Compound, Symmetry, System, Method, Remark, Result, measured
Ba1 O5 Tm2 Zn1, #62, -, HSEsol, 4f levels left out, theoretical VBM–CBM gap 4.70 eV, -
Ce1 Cu2 Si2, #139, -, r2SCAN+rVV10, -, orientation-averaged shear modulus G 79.9 GPa; Young's modulus (isotropic average) 195 GPa; aggregate Poisson's ratio 0.223; elastic constant C11 222 GPa; elastic constant C12 49.2 GPa; elastic constant C13 77.9 GPa, -
pyrochlore Y₂Ti₂O₇, -, -, r2SCAN0, -, theoretical VBM–CBM gap 5.67 eV, -
MoSi2-type Hf2Cu, I4/mmm, -, revTPSS, -, volume 18.1 Å³/atom, volume 18.64 Å³/atom (diffraction)
Heusler Fe₂MnSi, -, -, PBEsol, -, Fe spin magnetic moment ms 0.52 μB, -
cubic perovskite KTaO₃, -, -, r2SCAN, -, elastic constant C33 468 GPa, -
V5Ge3, I4/mcm, -, r2SCAN+D3, in its own antiferromagnetic order, magnetic moment 0.00 μB/atom, -
Ag1 Rb2 S4 V1, #70, -, r2SCANh, -, theoretical VBM–CBM gap 2.27 eV, -
B1 Pt2, #194, -, vdW-DF-cx, -, E_f -0.18 eV per atom, -
berthierite (FeSb₂S₄), -, -, vdW-DF-cx, -, Fe spin magnetic moment ms 0.00 μB, -
Bi12 Ge1 O20, #197, -, BLYP, -, elastic constant C33 83.4 GPa; elastic constant C44 14.2 GPa; elastic constant C66 14.2 GPa, C44 25.52 GPa (single crystal)
zircon-type TbVO₄, -, -, PBE+D3, -, orientation-averaged shear modulus G 49.4 GPa; Young's modulus (isotropic average) 132 GPa; aggregate Poisson's ratio 0.337; elastic constant C11 247 GPa; elastic constant C12 46.9 GPa; elastic constant C13 84.5 GPa, "C11 240 GPa, C12 55 GPa"
zinc-blende ZnS, F-43m, -, B3LYP, -, theoretical VBM–CBM gap 3.35 eV, "band gap 3.7 eV (295 K, optical transmission)"
Mn1 P1 S3, #12, -, r2SCAN0, in its own antiferromagnetic order, magnetic moment 0.00 μB/atom, -
corundum-type Co₄Nb₂O₉, -, -, revPBE+D3, D3 may have made this false, Co spin magnetic moment ms 2.42 μB, "ordered moment 3 μB (for Co, approximate, neutron diffraction)"
scheelite-type BaMoO₄, -, structure from r2SCAN relaxation, QSGW, -, theoretical smallest valence-to-conduction band separation at the same k-point 7.74 eV, "optical gap 4.5 eV (scheelite, powder, ball-milled 5 h at 500 rpm, crystallite size 24 nm, UV-Vis absorption)"